Sr2LuSbO6 (space group C2/m)
functional: r²SCAN+D3(BJ)-ATM
remark: doubtful: it includes the strain energy of another functional's geometry
formation enthalpy: -3.00 eV/atom

GeIBr2 (space group C2/m), P = 8 GPa
functional: PET-OMat-S+D3(BJ) (machine-learned potential)
frequency of the lowest Γ-point optical mode (negative values denote imaginary frequencies): 47.30 cm-1

ZnNi2V2O8 (space group Cmce)
functional: PBEsol
mh* (harmonic average over directions): 2.000 m0
G_VRH: 61.61 GPa
VRH-averaged elastic modulus E: 161.0 GPa
frequency of the highest optical mode at Γ in the computed cell: 844.7 cm-1
maximum site-projected spin moment: 1.489 μ_B
enthalpy of mixing ΔH_mix from the Cmce end members Zn3V2O8 and Ni3V2O8: 3.138 meV atom⁻¹

K2CaCl4 (space group C2/m), (010) plane strained biaxially by +2%
functional: PBEsol
V/N: 29.1 Å3/atom

Mg3Zn2Ag3 (space group P-62m)
functional: TPSS
DOS near EF (about ±0.2 eV): 0.314 states/eV per atom

In5P3AsSb (space group Cm), (001) plane strained biaxially by +2.25%
functional: PET-MAD-S 1.6 (machine-learned potential)
frequency of the lowest Γ-point optical mode (negative values denote imaginary frequencies): 45.77 cm-1

InAl4Sb5 (space group Imm2), (001) plane strained biaxially by +1.5%
functional: PBEsol
remark: without LO-TO splitting
highest phonon wavenumber at q = 0 (without LO–TO splitting): 308 cm-1

In2Al2P3As (space group P-4m2), +3% uniaxial deformation along [110]
functional: PBEsol
ΔE vs. the undeformed cell: 4.569 meV atom⁻¹
uniaxial stress (tension positive): 2.164 GPa

BaCaSnF8 (space group Cm)
functional: PBEsol
isotropic aggregate VS: 1.939 km/s
θD^el: 258.5 K

Be2Mg2STe3 (space group Pmm2)
functional: PBEsol
remark: without LO-TO splitting
highest phonon wavenumber at q = 0 (without LO–TO splitting): 500 cm-1

BaSrCu4O6 (space group C2/m)
functional: MACE-MPA-0 (machine-learned potential)
isotropic aggregate VS: 2.795 km/s
θD^el: 378.5 K

LiCuIn2Te4 (space group I-42m)
functional: r²SCAN+D3(BJ)-ATM
remark: doubtful
⟨ε∞⟩: 8.953
directionally averaged long-wavelength refractive index: 2.992

PdPt2Bi2 (space group R-3m), +2% biaxial strain in the (0001) plane
functional: SevenNet-0 (machine-learned potential)
frequency of the lowest Γ-point optical mode (negative values denote imaginary frequencies): 52.74 cm-1

K2YInO4 (space group P2/m)
functional: MVS
remark: doubtful
mh* (harmonic average over directions): 1.353 m0

HfPdAl2 (space group P4/mmm)
functional: HISS
calculated band gap: 0.00 eV

Zn3CoN (space group P4/mmm), +2% [001] uniaxial strain, lateral dimensions fixed
functional: LDA
magnetic moment per atom: 0.11 μB/atom

TiCdGa2 (space group P4/mmm)
functional: LDA
formation enthalpy: -0.31 eV/atom

delta-AuSn, (0001) plane strained biaxially by -2.4%
functional: TASK
DOS near EF (about ±0.2 eV): 0.311 states/eV per atom
average Fermi velocity: 12.54 10⁵ m/s

B4P3N (space group Imm2), (010) plane strained biaxially by +3%
functional: r²SCAN+rVV10
ΔE vs. the undeformed cell: 45.68 meV atom⁻¹
half-trace of the in-plane stress tensor (compression negative): 15.41 GPa

cristobalite-like boron orthophosphate, P = 8 GPa
functional: PBEsol
V/N: 9.4 Å3/atom
observed: BPO4 (I-4) at ambient pressure: volume = 10.38 Å³/atom (diffraction)

MgPd5As (space group P4/mmm)
functional: PBEsol
DOS near EF (about ±0.2 eV): 0.380 states/eV per atom
G_VRH: 62.06 GPa
VRH-averaged elastic modulus E: 164.7 GPa
C11: 217.6 GPa
C12: 134.8 GPa
C13: 125.3 GPa

PtAg2Cu (space group Cmmm)
functional: HSE06
K0: 133 GPa

Zr6AuGa (space group Pm-3)
functional: r2SCAN
DOS near EF (about ±0.2 eV): 0.885 states/eV per atom

Re2CoZn (space group P4mm), same cell size and shape as Mn2CoZn
functional: r2SCAN
frequency of the lowest Γ-point optical mode (negative values denote imaginary frequencies): 131.7 cm-1

Hf2AlB6 (space group P6/mmm)
functional: LDA+SOC
calculated band gap: 0.00 eV

RhAg3Zn4 (space group P4/mmm)
functional: r2SCAN
DOS near EF (about ±0.2 eV): 0.251 states/eV per atom

NiPtPd8Bi2 (space group C2/m)
functional: r2SCAN
volumetric mass density: 13.11 g/cm³
avg. NN distance rNN: 2.785 Å
a: 9.342 Å
b: 8.553 Å
c lattice constant: 4.913 Å
angle β between the conventional lattice vectors a and c: 100.6 °

Cu2AlBSe4 (space group I-4), +3% uniaxial strain along [001]
functional: GW (G₀W₀@r²SCAN)
calculated band gap: 2.20 eV

HfMnFe6Al4 (space group C2/m)
functional: rVV10
remark: doubtful: it includes the strain energy of another functional's geometry
formation enthalpy: -0.25 eV/atom

TaNbBi2O10 (space group Amm2)
functional: r²SCAN+D3(BJ)
remark: doubtful
mh* (harmonic average over directions): 2.829 m0

MoC (space group Cmcm), at 8 GPa
functional: PET-OMAD-S (machine-learned potential)
frequency of the lowest Γ-point optical mode (negative values denote imaginary frequencies): 92.79 cm-1

Cd2Mg2STe3 (space group Pmm2)
functional: PBEsol
calculated band gap: 1.25 eV